Calculated properties

LDA gives elpasolite Cs2LiYCl6 (-2.4% uniaxial strain along [001]) a mean atomic volume of 25.7 Å³/atom. When unstrained Cs2LiYCl6 (Fm-3m) is measured, the volume is 28.82 Å³/atom (diffraction).